Simulation summary

Crystal; Symmetry; Case; Functional; Remark; Result; measured
thallium cobalt oxide (TlCoO3); Pnma, orthorhombic; -; r2SCAN+U; -; magnetic moment per atom 0.00 μB per atom; -
3R-CuRhO2; -; -; r2SCAN meta-GGA; -; average volume per atom 11.7 Å³ per atom; volume 11.71 Å³/atom (diffraction)
La2Rh3Al9; Cmcm; -; r2SCAN meta-GGA; -; average volume per atom 17.5 Å³ per atom; -
ZrTe2Br5; C2/m; (201) surface; r2SCAN+rVV10; may be polar; surface energy 0.20 J m-2; -
BiIn3Te2; I4/mmm; -; r2SCAN+rVV10; -; magnetic moment per atom 0.00 μB per atom; -
PbGd2S4; I-42d; (100) surface; r2SCAN meta-GGA; -; surface energy 0.52 J m-2; -
GeAs (germanium monoarsenide); Pbam, orthorhombic; (100)-oriented surface; r2SCAN meta-GGA; -; surface energy 0.38 J m-2; -
intermetallic PtBe2; I4/mmm, tetragonal; (110)-oriented surface; r2SCAN meta-GGA; -; surface energy 1.42 J m-2; -
alpha-aluminum(III) oxide; R-3c, rhombohedral; -; r2SCAN meta-GGA; -; "modulus of rigidity (G) 165 GPa; Young's modulus E 407 GPa"; shear modulus 162 GPa (α (corundum), ceramic, 99.9% pure), Young's modulus 370 GPa (sapphire, single crystal)
beryllium thorium oxide (BeThO3); Pm-3m, cubic; -; r2SCAN with the gap of HSE06, with independent particles; -; "largest principal refractive index in the long-wavelength limit 2.23; E_0 (Wemple-DiDomenico model) 9.5 eV"; -
Zn3InAsSe3; Pmm2, orthorhombic; -; HSE06 hybrid DFT; -; magnetic moment per atom 0.00 μB per atom; -
NaCaHgAlS4; Pc, monoclinic; (010)-oriented surface; DFT (PBEsol); -; surface energy 0.24 J m-2; -
Na3In5F12; Im-3; wavelength: 633, thickness: 10; r2SCAN+rVV10; -; "CIELAB a* 25; color coordinate b* 21; metric chroma (C*) 33; total solar absorptance of a smooth, flat surface 67 %; light transmittance τ_v of a layer of thickness 10 nm under daylight illumination 88 %; bandwidth of hyperbolic dispersion 0.00 eV"; -
lithium copper aluminum silicide (Li4CuAl4Si3); P-43m, cubic; -; r2SCAN meta-GGA; -; "modulus of rigidity (G) 38 GPa; Young's modulus E 95 GPa"; -
Tc6NiSn; P-6m2; -; DFT (PBEsol); -; "modulus of rigidity (G) 61 GPa; Young's modulus E 171 GPa"; -
Bi4CuSnIr7Se11; R3, rhombohedral; temperature: 600, bands: hse06, carriers: electrons, doping: 19; perturbation theory (r2SCAN); -; electronic contribution to the dielectric constant as entered in AMSET 20.3; -
KBaTiNbO6; R3m, rhombohedral; -; r2SCAN meta-GGA; -; "maximum electromechanical coupling coefficient k_t² 51.2 %; piezoelectric coefficient e_33 along the direction of its maximum 7.06 C/m2; highest e31,f of a substrate-clamped film 15.26 C/m2; piezoelectric voltage coefficient g_33 along the direction of its maximum 118.3 mV m/N; (e31,f²/ε)_max 139.1 GPa; d_h 24.7 pC/N"; -
cobalt aluminum silicide (Co2AlSi2); P3m1, trigonal; -; r2SCAN meta-GGA; -; bulk modulus B 199 GPa; -
Ni2InP; Pmmn; -; DFT (PBEsol); -; average volume per atom 14.2 Å³ per atom; -
Tm2BeB3C2; Pmc21, orthorhombic; -; r2SCAN, Reuss's bound at 300 K; -; bulk modulus (Reuss bound) at 300 K calculated with r²SCAN 161.5 GPa; -
Zr6NbN8; Cm; -; r2SCAN meta-GGA; -; "calculated density 6.69 g/cm^3; energy relative to the most stable decomposition products 18 meV atom⁻¹; cohesive energy 7.05 eV per atom; N(E_F) 0.24 per eV per atom"; -
intermetallic Na2Zn17; R-3m, rhombohedral; wavelength: 633, thickness: 10; DFT (PBEsol); -; "smallest eigenvalue of the plasma frequency tensor 5.21 eV; intermediate-to-maximum principal plasma frequency ratio 1; 633 nm reflectivity 80 %; plasmonic FOM (−Re ε/Im ε) at 633 nm 1.14; L* 91; CIELAB a* 0.00"; -
lithium nickel silicide (Li2NiSi); F-43m, cubic; (331)-oriented surface, treated as non-magnetic; DFT (PBEsol); -; surface energy 1.13 J m-2; -
Y4N3; R-3m; -; optB86b-vdW; -; calculated energy band gap 0.00 eV; -
Ag3SnGe3SiP6; Cm; (110) surface; r2SCAN+rVV10; may be polar; surface energy 1.05 J m-2; -
BaBe(CN2)2; Pnma; -; G0W0@r2SCAN; -; calculated E_g,dir − E_g (G0W0, no excitonic effects) 0.02 eV; -
rubidium tin oxide (Rb2Sn2O3); Pmmn, orthorhombic; -; r2SCAN meta-GGA; -; average volume per atom 23.3 Å³ per atom; Rb2Sn2O3 (R-3m): volume 23.07 Å³/atom (diffraction)
Cs2HgCdF6; Fm-3m; -; DFT (PBEsol); -; bulk modulus B 60 GPa; -
Tl2ZnSiTe4; I-42m, tetragonal; -; r2SCAN meta-GGA; -; bulk modulus B 25 GPa; -
barium titanium niobium oxide (Ba2TiNb4O9); P4/mmm, tetragonal; -; G0W0@r2SCAN; -; "band narrowing at E_F from r2SCAN to G0W0 -11 %; occupied quasiparticle bandwidth from one-shot GW on r2SCAN 9.09 eV; G_0W_0(r²SCAN) QP spectral weight Z at the Fermi energy 0.65"; -
marcasite-type osmium ditelluride; -; -; r2SCAN meta-GGA; -; "modulus of rigidity (G) 85 GPa; Young's modulus E 210 GPa"; -
yttrium beryllium silicide (YBeSi); P63/mmc, hexagonal; -; r2SCAN meta-GGA; -; "calculated density 3.98 g/cm^3; energy relative to the most stable decomposition products -57 meV atom⁻¹; cohesive energy 4.91 eV per atom; N(E_F) 0.41 per eV per atom"; -